First-principles data

[r2SCAN meta-GGA] RbAgO2 (Pmmm, no. 47): energy relative to the most stable decomposition products = 17 meV/atom
[r2SCAN meta-GGA] TaMoO4 (I4_1md, no. 109): atomic volume = 11.9 A^3/atom
[r2SCAN meta-GGA] (H3O)Cs3(SO4)2·H2O (Cm, no. 8): atomic volume = 17.1 A^3/atom
[LAK] KAlSi (P6_3/mmc, no. 194): formation energy = -0.09 eV/atom
[r2SCAN meta-GGA] ZrPtAl (P-6m2, no. 187): atomic volume = 17.9 A^3/atom
[r2SCAN+U] Sr2NiIrO6 (C2/m, no. 12): maximum local moment m_max = 1.69 μB, net magnetization = 0.00 T, energy gain of the FM state over the most stable alternative spin configuration = -13 meV per magnetic atom
[vdW-DF-cx] AsTe (P2_1/c, no. 14): magnetic moment = 0.00 Bohr magnetons per atom
[r2SCAN+U] Li3Cr2O5 (P1, no. 1): crystallographic density D_x = 4.02 g cm⁻³, energy relative to the most stable decomposition products = 26 meV/atom
[r2SCAN meta-GGA] NaMnCrCl6 (R3, no. 146): formation energy = -1.61 eV/atom
[r2SCAN meta-GGA] Mn2OF2 (Cc, no. 9): magnetic moment = 0.00 Bohr magnetons per atom
[r2SCAN meta-GGA] Rb2NiP2 (Imma): atomic volume = 42.7 A^3/atom
[DFT (PBE)] TaIrGe (Pnma, no. 62): crystallographic density D_x = 15.66 g cm⁻³, energy relative to the most stable decomposition products = 4 meV/atom, crystal binding energy relative to isolated atoms = 6.84 eV/atom, electronic density of states at the Fermi level N(E_F) = 0.21 per eV per atom
[r2SCAN meta-GGA] Cu2GaBSe4 (I-4): atomic volume = 19.3 A^3/atom
[r2SCAN meta-GGA] Mg(OH)2·H2O (Cc, no. 9): crystallographic density D_x = 2.30 g cm⁻³, energy relative to the most stable decomposition products = 31 meV/atom, crystal binding energy relative to isolated atoms = 3.98 eV/atom
[r2SCAN+U] Sr3Co3O8 (P-3m1): crystallographic density D_x = 4.98 g cm⁻³
[r2SCAN meta-GGA] Ho5Tl3 (I4/mcm): crystallographic density D_x = 10.74 g cm⁻³, energy relative to the most stable decomposition products = 7 meV/atom, electronic density of states at the Fermi level N(E_F) = 0.42 per eV per atom
[r2SCAN meta-GGA] BaCaHg4P4 (I-4m2, no. 119): formation energy = -0.51 eV/atom
[r2SCAN+rVV10] KMnScSe3 (Cmcm): maximum local moment m_max = 4.03 μB, net magnetization = 0.00 T, energy gain of the FM state over the most stable alternative spin configuration = -107 meV per magnetic atom
[r2SCAN+rVV10] AuClF (P-1, no. 2): atomic volume = 19.5 A^3/atom
[r2SCAN+rVV10] MnRuCl6 (C2) (remark: the magnetic order is undecided): magnetic moment = 0.38 Bohr magnetons per atom
[r2SCAN meta-GGA] LiMo3AsS5 (Cm, no. 8): magnetic moment = 0.00 Bohr magnetons per atom
[r2SCAN+rVV10] SiAs2 (I-4, no. 82): atomic volume = 22.0 A^3/atom [expt.: SiAs2 (Pa-3): volume = 18.21 Å³/atom (diffraction)]
[r2SCAN meta-GGA] RbAg2AsS4 (I-42m, no. 121): magnetic moment = 0.00 Bohr magnetons per atom
[r2SCAN+rVV10] Ba3TiS5 (I4/mcm, no. 140): crystallographic density D_x = 4.19 g cm⁻³, energy relative to the most stable decomposition products = -13 meV/atom, crystal binding energy relative to isolated atoms = 5.22 eV/atom
[r2SCAN+U fit to orders, Monte Carlo] Mn2VF6 (P312, no. 149), transition: Curie: Curie temperature T_C by total-energy mapping = 65 K
[r2SCAN+U] Mn7O8 (Fm-3m): atomic volume = 11.3 A^3/atom
[DFT (PBE)] Ti3Sb (P6_3/mmc, no. 194): atomic volume = 17.8 A^3/atom [expt.: Ti3Sb (Pm-3n): volume = 17.76 Å³/atom (diffraction)]
[DFT (PBE)] rock-salt ScAs (Fm-3m): atomic volume = 20.6 A^3/atom [expt.: volume = 20.39 Å³/atom (diffraction)]
[r2SCAN+U] Sr2FeO3I (Cm): crystallographic density D_x = 4.51 g cm⁻³, energy relative to the most stable decomposition products = 60 meV/atom
[r2SCANh] NaLi2BeAlS4 (C2/m): calculated minimum direct band gap = 4.33 eV, crystallographic density D_x = 1.95 g cm⁻³, energy relative to the most stable decomposition products = 82 meV/atom
[r2SCAN+rVV10] CoBr2 (P-3m1, no. 164): maximum local moment m_max = 2.58 μB, net magnetization = 0.00 T, energy gain of the FM state over the most stable alternative spin configuration = -4.6 meV per magnetic atom [expt.: ordered moment = 2.8 μB (for Co, by neutron diffraction)]
[optB86b-vdW] Pd3S4Br2 (C2/m, no. 12): formation energy = -0.29 eV/atom